Computed values

We ran DFT-LDA on C4NbTi3 [#166] and found that its theoretical band gap is 0.0 eV.
When chromium(III) nitride [#139] is calculated with r²SCAN, the bulk modulus is 279 GPa. As measured, CrN (Pnma) has a bulk modulus of 243 GPa (zero-pressure modulus from compression).
When tetragonal Ruddlesden-Popper Hf2O7Sr3 is calculated with GGA-PBEsol, the lattice constant a is 4.086 Å, the lattice constant c is 20.78 Å, the density is 7.005 g/cm³, the mean distance to the nearest neighbour is 2.176 Å, the shortest distance from Hf to its first shell of neighbours is 2.043 Å and the longest distance from Hf to its first shell of neighbours is 2.070 Å.
When Ca2FeO7Si2 [#113] is calculated with PBE+U, the net magnetic moment is 0.0 μB per atom.
When Al3NiRu4Ti2 [#99] is calculated with LAK (remark: doubtful: the k-mesh, or the interpolation on it, may be too coarse), the density of states within about 0.2 eV of the Fermi level is 0.418 states/eV per atom.
We ran LAK on rock-salt aluminium nitride (remark: without LO-TO splitting) and found that its highest zone-center phonon frequency is 480 cm⁻¹. When AlN (F-43m) is measured, the highest zone-centre phonon is 646 cm⁻¹ (film, infrared spectroscopic ellipsometry).
When MnZn [Pm-3m] is calculated with GGA-PBE (remark: doubtful), the mean Fermi velocity is 3.517 10⁵ m/s.
When GeN4SiZn2 [#7] is calculated with GGA-PBEsol, the shortest distance from Ge to its first shell of neighbours is 1.848 Å and the longest distance from Ge to its first shell of neighbours is 1.867 Å.